DFT results

LuCuS2 in P3m1, no. 156 | HSE06+D3 | cell volume per atom 19.0 Å³ per atom [experiment: LuCuS2 (Pnma): volume 20.06 Å³/atom (diffraction)]
Er4HgS2 in Cmcm, no. 63 | Meep, on r2SCAN | ER of the wire-grid polarizer (WGP) at 365 nm 17.5 dB | wire-grid polarizer transmittance at 365 nm 64 %
BiSc2O2 in I4/mmm | Meep, on r2SCAN | ER of the wire-grid polarizer (WGP) at 193 nm 13.4 dB | wire-grid polarizer transmittance at 193 nm 27 %
Ga4V2O9 in C2/m, no. 12 | r2SCAN+U | E_f -2.29 eV atom⁻¹